First-principles data

| formula | space group | case | measured | theory | remark | cell volume per atom [A^3/atom] |
|---|---|---|---|---|---|---|
| CdSb2PbO6 | R3 | - | - | SCAN+rVV10 | - | 15.7 |
| C1 Hf1 N2 V3 | Imm2 | - | - | MACE-MPA-0 (machine-learned potential) | - | 10.8 |
| fergusonite YNbO4 | C2/c | - | volume = 12.22 Å³/atom (diffraction) | MACE-MPA-0 (machine-learned potential) | - | 12.9 |
| SrCa3Li2 | P4mm | - | - | DFT-HSE06 | - | 38.5 |
| Ag1 Hf2 Pd1 | Fm-3m | - | - | DFT-r2SCAN | doubtful | 18.8 |
| Bi2 Hf3 P2 Zr1 | P3m1 | - | - | DFT-PBEsol | - | 20.9 |
| Cd4 Mg2 S3 Se3 | P3m1 | (0001) in-plane biaxial strain of +1% | - | DFT (LDA) | - | 25.6 |
| Rb2PdF5 | P4/mmm | +2.4% biaxial strain in the (100) plane | - | SevenNet-l3i5 (machine-learned potential) | - | 21.5 |
| AlInO2 | I4mm | - | - | DFT (LDA) | - | 14.7 |
| ordered Ge0.25Si0.75 | R-3 | (0001) in-plane biaxial strain of +0.5% | - | Tersoff (force field) | - | 19.1 |
| Al2 Ga1 In1 N4 | P-42m | pressure: 10 GPa | - | N12 | - | 11.0 |
| K1 Li2 Rb1 Te4 Zr1 | P2 | - | - | SevenNet-l3i5 (machine-learned potential) | - | 35.7 |
| Zr3Ti3C4 | C2 | - | - | DFT-r2SCAN | - | 13.8 |
| Al2 Fe1 Rh3 | P4/mmm | - | - | DFT-HSE06 | - | 13.2 |
| Co2 Gd2 Ge3 Si3 | C2 | - | - | DFT-r2SCAN | - | 16.6 |
| As3 Ga3 N1 Sb1 | Pm | - | - | DFT-PBEsol | - | 20.6 |
| Cu3 Pd1 | P63/mmc | - | Cu3 Pd1 (P4/mmm): volume = 12.50 Å³/atom (diffraction) | DFT-HSE06 | - | 12.8 |
| S2 Se4 Zr3 | R3 | - | - | rVV10 | - | 25.1 |
| Co1 Si2 Ta1 Zr1 | F222 | - | - | DFT-HSE06 | doubtful | 16.0 |
| ordered Sn2.5Si1.5Pb | R3m | - | - | DFT-r2SCAN | - | 31.0 |
| Cr1 Mn1 V4 | P4/mmm | - | - | r2SCAN+rVV10 | - | 12.2 |
| Br5 Cl1 K1 V1 | Imm2 | - | - | DFT (LDA) | - | 28.1 |
| P1 Ru1 Se1 | P21/c | - | - | DFT-HSE06 | - | 16.0 |
| Zr6InAl | Pm-3 | - | - | SevenNet-l3i5 (machine-learned potential) | - | 21.7 |
| In2TeS | Pmn21 | -1% uniaxial strain along [001] | - | DFT (LDA) | doubtful: it relaxed to a cell whose proportions differ from the given one's by over 8% | 26.9 |
| Ag1 Te1 Tl1 | P4/nmm | - | Ag1 Te1 Tl1 (Pnma): volume = 27.44 Å³/atom (diffraction) | MACE-MPA-0 (machine-learned potential) | - | 30.1 |
| F2 O6 P2 Se1 | P-3 | - | - | BEEF-vdW | - | 13.7 |
| C2 Ta3 | R-3m | - | - | MACE-MPA-0 (machine-learned potential) | - | 12.7 |
| TiSe2 | Pbcn | - | TiSe2 (P-3m1): volume = 21.80 Å³/atom (diffraction) | rMS-RPBEl | - | 22.4 |
| In1 Ir3 | Pm-3m | - | - | DFT-HSE06 | - | 15.3 |
| Ni1 Ta2 | Fmmm | - | Ni1 Ta2 (I4/mcm): volume = 15.55 Å³/atom (diffraction) | r2SCAN+rVV10 | - | 15.3 |
| Pb2HfTiO6 | Imm2 | - | - | DFT-PBEsol | - | 14.0 |